{"formula": "PTO (PbTiO₃)", "sg": "R3m", "xc": "rev-vdW-DF2", "total energy with respect to the Pm3̄m structure [meV atom⁻¹]": -11.02}
{"formula": "ordered Sr₀.₅Ca₀.₅SnO₃", "sg": "P4/mmm", "xc": "revTPSS", "remark": "doubtful: it includes the strain energy of another functional's geometry", "heat of formation [eV/atom]": -2.2}
{"formula": "ordered Ge₀.₂₅Si₀.₇₅O₂", "sg": "C2", "case": "+1.2% [010] uniaxial strain", "xc": "HSE06@PBE", "theoretical band gap [eV]": 6.7}
{"formula": "NiHfTa₂O₈", "sg": "P2", "xc": "PBE", "remark": "doubtful", "hole effective mass (harmonic mean over directions) [m_0]": 5.069}
{"formula": "Zn₃GeO₄", "sg": "Cm", "xc": "LDA", "remark": "doubtful: the gap is so narrow that the bands may be inverted", "hole effective mass (harmonic mean over directions) [m_0]": 2.138}
{"formula": "AgBiV₄O₁₂", "sg": "P1̄", "case": "+1.5% [010] uniaxial strain", "xc": "PBE", "theoretical smallest direct gap [eV]": 1.500}
{"formula": "CuIn₂SnO₆", "sg": "P6̄m2", "case": "-1% (0001) biaxial strain", "xc": "PBEsol", "net magnetization [μB per atom]": 0.1}
{"formula": "GeSc2Se2Te2", "case": "sheet, -1% biaxial strain in its plane", "xc": "rev-vdW-DF2", "remark": "doubtful", "WF [eV]": 5.3}
{"formula": "ordered WNbS₃.₅Se₀.₅", "sg": "Pm", "xc": "r²SCAN+D3(BJ)", "mean distance d_avg of the 6 nearest atoms from the Nb site [angstrom]": 2.473}
{"formula": "ordered In₀.₇₅Al₀.₂₅P", "sg": "Pm", "xc": "rev-vdW-DF2", "hole effective mass (harmonic mean over directions) [m_0]": 0.219}
{"formula": "PtIr₃", "sg": "P2/m", "xc": "PBE", "heat of formation [eV/atom]": 0.3}
{"formula": "zinc silicon nitride (ZnSiN₂)", "sg": "P3m1", "case": "-0.5% [0001] uniaxial strain", "xc": "GW (G0W0@LDA)", "theoretical smallest direct gap [eV]": 2.043}
{"formula": "Mo₂Rh₃", "sg": "P3̄m1", "case": "under 10 GPa", "xc": "CHGNet 0.3.0 (machine-learned potential)", "cell volume per atom [Å^3/atom]": 14}
{"formula": "VTiSi", "sg": "F4̄3m", "xc": "MACE-MPA-0 (machine-learned potential)", "lowest ω_opt(Γ) (< 0 if imaginary) [1/cm]": 205.3}
{"formula": "GdCuInO4", "sg": "I4mm", "xc": "MACE-MPA-0 (machine-learned potential)", "heat of formation [eV/atom]": -2.0}
{"formula": "FePtPd6", "sg": "Cmcm", "xc": "EAM (force field)", "cell volume per atom [Å^3/atom]": 14}
{"formula": "CsSnBrCl₂ perovskite", "sg": "P4/mmm", "xc": "PBE", "ρ_calc [g/cm3]": 3.577, "⟨dNN⟩ [angstrom]": 3.070, "lattice parameter a [angstrom]": 5.611, "c-axis length [angstrom]": 5.935, "mean distance d_avg of the 6 nearest atoms from the Sn site [angstrom]": 2.859}
{"formula": "CsRbSnCl6", "sg": "F-43m", "xc": "PBE", "lowest ω_opt(Γ) (< 0 if imaginary) [1/cm]": 25.92, "average high-frequency dielectric constant": 2.746, "long-wavelength index of refraction (isotropic average)": 1.657, "double refraction (ne − no)": 0.000}
{"formula": "hexagonal-diamond germanium", "sg": "P6₃/mmc", "case": "+2% [112̄0] uniaxial strain", "xc": "Tersoff (force field)", "remark": "without LO-TO splitting", "highest-frequency Γ mode without LO–TO splitting [1/cm]": 328, "experiment": "unstrained Ge (4-layer polytype, P63/mmc): highest zone-centre phonon 299 cm⁻¹ (powder, Raman)"}
{"formula": "W₂MoSi₆", "sg": "Fmmm", "xc": "PBE", "cell volume per atom [Å^3/atom]": 14}
{"formula": "Mn₃Sn", "sg": "P6₃/mmc", "case": "-0.5% (0001) biaxial strain", "xc": "PBEsol", "remark": "doubtful", "DOS near EF (about ±0.2 eV) [states/eV per atom]": 0.954, "degree of spin polarisation around EF [%]": 19.87}
{"formula": "Y₃Sc₄InN₈", "sg": "Pm", "xc": "PET-OMat-S (machine-learned potential)", "cell volume per atom [Å^3/atom]": 13}
{"formula": "Ag2TaNbO6", "sg": "R3", "case": "+4.5% biaxial strain in the (0001) plane", "xc": "MACE-MPA-0 (machine-learned potential)", "E_strained − E_unstrained [meV atom⁻¹]": 29.59, "average in-plane stress (σxx + σyy)/2 (tensile > 0) [GPa]": 7.160}
{"formula": "bismuth scandate (BiScO₃)", "sg": "R3c", "case": "-0.5% (0001) biaxial strain", "xc": "PBEsol", "lattice parameter a [angstrom]": 5.680, "c-axis length [angstrom]": 14.37, "ρ_calc [g/cm3]": 7.494, "⟨dNN⟩ [angstrom]": 2.101, "longest Bi bond length in the first coordination shell [angstrom]": 2.455, "strain perpendicular to the (0001) plane [%]": 0.460}
{"formula": "ScCu3In2O6", "sg": "C2/m", "case": "-2.25% uniaxial strain along [100]", "xc": "PBE", "cell volume per atom [Å^3/atom]": 14}
{"formula": "face-centered cubic copper", "xc": "PBE", "cell volume per atom [Å^3/atom]": 12, "experiment": "volume 11.81 Å³/atom (diffraction)"}
{"formula": "ordered PtGe₀.₅Si₀.₅", "sg": "P4/mmm", "case": "under 8 GPa", "xc": "PBE", "DOS near EF (about ±0.2 eV) [states/eV per atom]": 0.480, "avg. Fermi velocity vF [10⁵ m/s]": 6.645}
{"formula": "rock-salt rubidium fluoride", "case": "-2% (110) biaxial strain", "xc": "RPBE+D3", "remark": "without LO-TO splitting", "highest-frequency Γ mode without LO–TO splitting [1/cm]": 157, "experiment": "unstrained RbF (Fm-3m): highest zone-centre phonon 156 cm⁻¹ (far-infrared reflection)"}
{"formula": "Cu₆SnSb", "sg": "Pmm2", "case": "-1.5% [001] uniaxial strain", "xc": "PBE", "DOS near EF (about ±0.2 eV) [states/eV per atom]": 0.225, "σ (uniaxial, tension positive) [GPa]": -1.131}
{"formula": "Ti₃CN₂", "sg": "P2₁/m", "case": "-1% (001) biaxial strain", "xc": "PBE", "DOS near EF (about ±0.4 eV) [states/eV per atom]": 0.358, "E_strained − E_unstrained [meV atom⁻¹]": 3.713, "average in-plane stress (σxx + σyy)/2 (tensile > 0) [GPa]": -5.944}
{"formula": "orthorhombic magnesium silicon nitride", "sg": "Pna2₁", "case": "-1.2% (010) biaxial strain", "xc": "PBE0@PBE", "theoretical band gap [eV]": 6.3, "experiment": "unstrained MgSiN2 (Pna21): band gap 5.6 eV (X-ray emission and absorption)"}
{"formula": "rutile VO2", "sg": "P42/mnm", "xc": "revTPSS", "DOS near EF (about ±0.2 eV) [states/eV per atom]": 0.479, "degree of spin polarisation around EF [%]": 99.80, "largest single-site spin moment (m_max) [μ_B]": 1.068}